First-principles data

1. rock-salt InP in #225, biaxially strained by -1% in the (110) plane: CHGNet 0.3.0 (machine-learned potential) volume 21.1 Å³ per atom [experiment: unstrained InP (F-43m): volume 25.41 Å³/atom (diffraction)]
2. Zn3WN4 in I-42m: PET-MAD-S 1.6 (machine-learned potential) volume 12.1 Å³ per atom
3. LaZnAl2Si (lanthanum zinc aluminum silicide) in #107: GGA-PBEsol volume 18.9 Å³ per atom
4. LaNiCuZn intermetallic in #160: r²SCAN volume 18.6 Å³ per atom
5. LaYRu2Si2 in P4mm: GGA-PBEsol volume 19.8 Å³ per atom
6. In5GaP6 in C222: PET-MAD-S 1.6 (machine-learned potential) volume 24.7 Å³ per atom
7. Y2CuAl3 intermetallic in #156: HSEsol volume 20.2 Å³ per atom
8. Tl2In3P3S3 in Pm: r²SCAN+SOC volume 27.3 Å³ per atom
9. LaScCN2O2 in #156: r²SCAN volume 14.2 Å³ per atom
10. CsK2As (cesium potassium arsenide) in #225: SCAN+rVV10 volume 34.5 Å³ per atom
11. Pd4Se (palladium selenide) in #114, biaxially strained by -1% in the (001) plane: SCAN+rVV10 volume 15.3 Å³ per atom
12. RaAlInTe4 in I222: r²SCAN+rVV10 volume 37.7 Å³ per atom
13. Ni2CuAl4 intermetallic in #139: SevenNet-l3i5 (machine-learned potential) volume 13.7 Å³ per atom
14. La4Au2Zn5Ag intermetallic in #42: r²SCAN volume 23.3 Å³ per atom
15. WMoSiGe3 in #8, -0.5% [100] uniaxial strain: HSE volume 14.4 Å³ per atom
16. cristobalite-type AlPO4 in #82: PET-MAD-S 1.6 (machine-learned potential) volume 15.5 Å³ per atom [experiment: AlPO4 (P3121): volume 12.89 Å³/atom (diffraction)]
17. Zn2HfSnO6 (zinc hafnium tin oxide) in #146: r²SCAN volume 11.5 Å³ per atom
18. Rb5AgO2Te in #123: r²SCAN volume 34.1 Å³ per atom
19. CuAgHgGeS4 in #82: GGA-PBEsol volume 20.9 Å³ per atom
20. InAlTe3 (indium aluminum telluride) in #36: BEEF-vdW volume 35.5 Å³ per atom
21. ScHBrI in #160: HSE06+D3(BJ) volume 20.3 Å³ per atom
22. MgTi2Rh3 intermetallic in #123: r²SCAN+rVV10 volume 14.7 Å³ per atom
23. NdTeF in #67: PBEsol+U volume 21.7 Å³ per atom
24. MgHgO2 (magnesium mercury oxide) in #166, -1.2% [0001] uniaxial strain: GGA-PBEsol volume 13.3 Å³ per atom